Calculated properties

Experiment gives bulk GaP (zincblende, F-43m) a band gap of 2.25 eV (indirect). When the (110) surface plane of 3C-gallium monophosphide (9.7 Å film) is calculated with HSE06@PBE, the theoretical bandgap energy is 1.68 eV. When the (010) surface plane of ordered Sn0.5Si0.5O2 (Cmmm, orthorhombic) (9.7 Å film) is calculated with HSE06@PBE, the theoretical minimum direct band gap is 3.158 eV. In experiments on bulk Sn (α (gray tin), Fd-3m), the band gap is 0.0 eV (zero-gap). We ran GGA-PBE on the (001) surface of alpha-Sn (Fd-3m) (5.0 Å film, hydrogen-capped) and found that its theoretical bandgap energy is 1.58 eV. We ran GGA-PBE on VAlSb (P3112) and found that its magnetization M is 0.15 μB per atom. We ran GGA-PBE on a neutral V_Nb center in ordered LiTa0.5Nb0.5O3 (R3, rhombohedral) (40-atom cell) and found that its total spin moment per cell is 5 Bohr magnetons and its largest single-site spin moment (m_max) is 0.840 Bohr magnetons. When a nanosheet of ordered W0.5Mo0.5Se2 (C2/m, monoclinic) (1 layer) is calculated with r²SCAN, the ionization potential (IP) is 5.43 eV. When the (110) surface plane of L10 NiPd (P4/mmm, tetragonal) (7.5 Å film) is calculated with GGA-PBEsol, the workfunction is 5.09 eV. We ran PBEsol+D3(BJ) on the (11-20) surface plane of ordered Ga0.5Al0.5P0.5Sb0.5 (P3m1, trigonal) (16.4 Å film) (remark: doubtful: it includes the strain energy of another functional's geometry) and found that its surface energy is 0.70 J/m^2. When a Ga_Sn center in ZrSnSe4 (zirconium tin selenide) (P-3m1, trigonal) (1 in 4) is calculated with PBE0, the theoretical maximum bandgap in the neighbourhood of the Fermi energy is 0.795 eV and the theoretical energy separation between the highest filled and lowest empty states is 0.000 eV. We ran r²SCAN on a (100) slab of TaAsP (about 12 Å thick (on the ordered crystal's own axes), with Si for the outermost As) and found that its workfunction is 4.47 eV. We ran GGA-PBEsol on intermetallic BaSn3 (P63/mmc, hexagonal) and found that its DOS within ~0.2 eV of EF is 0.420 states/eV per atom. When a nanosheet of ordered GeS0.25Te0.625Se0.125 is calculated with LDA (remark: doubtful), the ionization potential (IP) is 4.25 eV. When the (11-20) surface plane of In2NP (R3m, rhombohedral) (3.8 Å film) is calculated with LDA, the EA is 3.94 eV. When a Nb_W center (site 2 of 2) in TaW3Si8 (tantalum tungsten silicide) (P4/mmm, tetragonal) (1 in 6) is calculated with vdW-DF-cx (remark: doubtful: it includes the strain energy of another functional's geometry), the energy of substitution is -0.46 eV. We ran GGA-PBE on a neutral Li vacancy (site 3 of 8) in Li16TaNbP8O (R3) (27-atom cell) (remark: doubtful) and found that its total spin moment per cell is 0.000 Bohr magnetons and its largest single-site spin moment (m_max) is 0.000 Bohr magnetons. When a Pb_Sb center (next to 6 Se) in GeSb2Se2Te2 (R3m, rhombohedral) (1 in 8) is calculated with rVV10, the a-axis length is 4.226 Å, the c-axis lattice parameter is 40.62 Å, the avg. dopant–NN distance (6 neighbors) is 3.059 Å and the atomic volume change ΔΩ/Ω0 is -0.077 %. We ran GGA-PBE on a nanosheet of V2MoO8 (vanadium molybdenum oxide) and found that its a-axis length is 3.642 Å, its b lattice parameter is 18.62 Å and its thickness excluding van der Waals radii is 4.384 Å. When rock-salt barium monotelluride (Fm-3m, cubic) is calculated with GGA-PBEsol, the electron band mass is 0.35 m_0. When a neutral Si vacancy (4-fold site) in GeSi2N4 (Imma) (56-atom cell, from the pure elements) is calculated with r2SCAN+D3(BJ), the defect formation energy is 11.20 eV. When the (11-20) surface plane of ordered In0.5Ga0.5P0.5As0.5 (P3m1, trigonal) (8.1 Å film) is calculated with GGA-PBEsol, the theoretical bandgap energy is 1.41 eV. As measured, undoped LaCl3 (P63/m) has an optical gap of 6.53 eV (10 K, luminescence excitation spectrum). We ran GGA-PBE on a Br_Cl center in lanthanum trichloride (LaCl3) (P-3, trigonal) (1 in 18) and found that its theoretical maximum bandgap in the neighbourhood of the Fermi energy is 3.732 eV and its theoretical energy separation between the highest filled and lowest empty states is 3.732 eV. When an In_Pt center (site 2 of 3) in Pt3SSe5 (P3m1, trigonal) (1 in 12) is calculated with vdW-DF-C09, the DOS within ~0.4 eV of EF is 0.225 states/eV per atom. We ran GGA-PBEsol on a (11-20) slab of ordered In0.5Al0.5N (about 8 Å thick (on the ordered crystal's own axes)) and found that its theoretical bandgap energy is 1.02 eV. When ordered Hf0.5Zr0.5CoNiSi2 (C2/m, monoclinic) is calculated with r²SCAN, the cell volume per atom is 13.3 Å³ per atom. We ran GGA-PBE on Co3Ge2 (cobalt germanide) (P-6m2, hexagonal) and found that its magnetization M is 0.39 μB per atom. In the lab, NiSi (Pnma) shows a work function of 4.7 eV. When the (001) surface plane of B20 nickel monosilicide (P213, cubic) (4.5 Å film) is calculated with r²SCAN, the workfunction is 4.81 eV. We ran GGA-PBEsol on Mg6TeSeO12 (R-3, rhombohedral) and found that its cell volume per atom is 10.7 Å³ per atom. Measurements on LiNbO3 (R3c) find a formation enthalpy of -1338 kJ/mol. When lithium metaniobate (LiNbO3) (C2/m, monoclinic) is calculated with r²SCAN, the heat of formation is -2.80 eV/atom. When the (010) surface of FeNiF4 (Cmmm) (6.7 Å film) is calculated with GGA-PBEsol, the DOS within ~0.2 eV of EF is 0.910 states/eV per atom, the degree of spin polarisation around EF is -100 % and the largest single-site spin moment (m_max) is 3.801 Bohr magnetons. When a nanosheet of antimony orthophosphate (SbPO4) (P21/m, monoclinic) (2 layers) is calculated with PBE+D4, the ionization potential (IP) is 6.47 eV. We ran r²SCAN on a nanosheet of vanadium(IV) fluoride (VF4) and found that its EA is 6.85 eV. We ran HSE06@PBE on MgZnSn2O6 (R3) and found that its theoretical maximum bandgap in the neighbourhood of the Fermi energy is 3.780 eV and its theoretical energy separation between the highest filled and lowest empty states is 3.780 eV.